According to MACE-MPA-0 (machine-learned potential), PbMgSe2 in R-3m, No. 166 (at a pressure of 1 GPa) has a volume per atom of 25.0 A^3/atom.

At the WC level, Ga3Sb2As in P3m1, No. 156 shows a volume per atom of 27.1 A^3/atom.

At the PET-MAD-S 1.6 (machine-learned potential) level, LuAl3C3 in P63/mmc shows a volume per atom of 12.1 A^3/atom.

At the Stillinger-Weber (force field) level, CdZnS2 in P3m1, No. 156 (+2% (0001) biaxial strain) shows a volume per atom of 22.7 A^3/atom.

At the PET-OMat-S (machine-learned potential) level, MnCoB2 in Pmn21, No. 31 (-0.5% axial strain in the [100] direction) shows a volume per atom of 8.0 A^3/atom.

According to DFT-PBE, Ta5NbC6 in P-6, No. 174 (at a pressure of 1.5 GPa) has a volume per atom of 12.2 A^3/atom.

At the GFN1-xTB (tight binding) level, ZrSi2N4 in R3m, No. 160 (remark: doubtful: it relaxed to a cell whose proportions differ from the given one's by over 8%) shows a volume per atom of 10.2 A^3/atom.

At the PW91 level, Ag4Bi in Ccce, No. 68 shows a volume per atom of 22.1 A^3/atom.

According to DFT-PBE, MnP-type VAs (+2% (010) biaxial strain) has a volume per atom of 15.7 A^3/atom.

According to DFT-PBE, Sc2FeAl3 in R-3m, No. 166 has a volume per atom of 17.0 A^3/atom.

At the DFT (LDA) level, Hg2STe in P3m1, No. 156 (+2% (0001) biaxial strain) shows a volume per atom of 29.7 A^3/atom.

At the PET-OMAD-S (machine-learned potential) level, cubic ZrO2 in Fm-3m shows a volume per atom of 10.8 A^3/atom. As measured, it has a volume of 10.99 Å³/atom (diffraction).

At the DFT (LDA) level, CuSbPCl in P3m1, No. 156 shows a volume per atom of 19.9 A^3/atom.

At the DFT-PBE level, In6P5As in C222, No. 21 (-0.8% (001) biaxial strain) shows a volume per atom of 26.7 A^3/atom.

According to SevenNet-0 (machine-learned potential), RuCoAl2 in P4/mmm has a volume per atom of 12.7 A^3/atom.

At the DFT-PBEsol level, Ti3VC2N2 in R3m, No. 160 (-1.5% (0001) biaxial strain) shows a volume per atom of 9.2 A^3/atom.